We ran DFT-HSE06 on VRu (space group P4/mmm) and found that its volume is 13 Å³ per atom. Experimentally, it has a volume of 13.54 Å³/atom (diffraction).

When TiCu3 (space group I4/mmm) (on the lattice of TiAl3) is calculated with DFT-HSE06, the calculated band gap is 0.0 eV.

We ran rSCAN on ZrAuAg$_{2}$ (space group I4/mmm) and found that its energy of formation is -0.2 eV per atom.

When Re$_{3}$SnGe$_{2}$ (space group P6/mmm) is calculated with optB86b-vdW, the volume is 18 Å³ per atom.

When TiCuAg (space group I4mm) is calculated with HSE12s, the density of states within about 0.2 eV of the Fermi level is 0.312 states/eV per atom, the spin polarisation near the Fermi level is 8.18 %, the shear modulus (Hill average) is 38.78 GPa, the Young's modulus (Hill average) is 103.8 GPa, the elastic constant C11 is 125.1 GPa and the elastic constant C12 is 110.5 GPa.

When BiInSb$_{2}$S$_{6}$ (space group R3m) is calculated with DFT (LDA), the energy of formation is -0.4 eV per atom.

We ran rSCAN on SnIn$_{2}$GeN$_{4}$ (space group I-42m) and found that its density of states within about 0.2 eV of the Fermi level is 0.097 states/eV per atom.

When GaAl$_{4}$P$_{5}$ (space group Imm2) is calculated with r2SCAN+D4, the calculated smallest direct gap is 1.927 eV.

When Nb$_{3}$CrMo$_{4}$ (space group P4/mmm) is calculated with DFT-PBEsol (remark: without LO-TO splitting), the top optical phonon is 303 cm⁻¹.

When Cd3SnSe4 (space group I-42m) (+1% uniaxial strain along [100]) is calculated with r2SCAN+D3(BJ), the energy relative to the unstrained cell is 0.145 meV/atom and the uniaxial stress, positive in tension is 0.155 GPa.

We ran DFT-HSE06 on GeSiC (space group Cm) and found that its calculated band gap is 0.0 eV.

When B33 NiTi (space group Cmcm) (-0.5% biaxial strain in the (001) plane) is calculated with r2SCAN+rVV10, the volume is 13 Å³ per atom. Measurements on unstrained NiTi (P21/m) find a volume of 13.64 Å³/atom (diffraction).

We ran MACE-MPA-0 (machine-learned potential) on Pd$_{2}$Ni$_{4}$AgAuSn$_{4}$ (space group Immm) and found that its energy of formation is -0.2 eV per atom.

We ran DFT-PBEsol on Ni$_{2}$Au (space group I4/mmm) and found that its longitudinal speed of sound in a polycrystal is 4.502 km/s, its transverse speed of sound in a polycrystal is 2.068 km/s and its elastic Debye temperature is 297.8 K.

We ran DFT-PBEsol on SrFe$_{2}$O$_{6}$ (space group P-31m) (remark: not the ground state) and found that its elastic constant C44 is 43.30 GPa, its highest zone-centre vibration of the computed cell is 679.4 cm⁻¹, its largest spin moment on one atom is 2.179 μB, its Poisson's ratio (Hill average) is 0.316, its longitudinal speed of sound in a polycrystal is 6.295 km/s and its transverse speed of sound in a polycrystal is 3.264 km/s.

When AgCuCl6 (space group P312) is calculated with DFT (LDA), the volume is 20 Å³ per atom.

We ran DFT-HSE06 on L12 Pt$_{3}$Ag ((001)-plane biaxial strain: +2.4%) and found that its calculated band gap is 0.0 eV.

We ran PBEsol+D3(BJ) on BaSrSbCl (space group R3m) and found that its volume is 34 Å³ per atom.

When OsC$_{4}$O$_{4}$ (space group Ibam) is calculated with r2SCAN+rVV10, the calculated smallest direct gap is 2.596 eV.

When Co$_{2}$N (space group Pnnm) is calculated with DFT-PBEsol, the volume is 9 Å³ per atom. In the lab, Co2N (Pnnm) shows a volume of 9.52 Å³/atom (diffraction).

We ran SevenNet-0+D3(BJ) (machine-learned potential) on HfSn3S3Se5 (space group P3m1) (+1% uniaxial strain along [11-20]) (remark: without LO-TO splitting) and found that its top optical phonon is 291 cm⁻¹.

When rutile MoO$_{2}$ is calculated with WC, the calculated band gap is 0.0 eV.

We ran DFT-HSE06 on ScHfN (space group P-6m2) and found that its volume is 15 Å³ per atom.

We ran DFT-r2SCAN on TaCu2Zn3 (space group P4/mmm) and found that its density of states within about 0.2 eV of the Fermi level is 0.351 states/eV per atom, its Drude plasma energy (mean over directions) is 6.266 eV, its Drude plasma energy (in the basal plane) is 6.790 eV, its Drude plasma energy (along c) is 5.056 eV, its resistivity times mean free path, ρλ (mean over directions) is 10.11 10⁻¹⁶ Ω m² and its resistivity times mean free path, ρλ (in the basal plane) is 8.831 10⁻¹⁶ Ω m².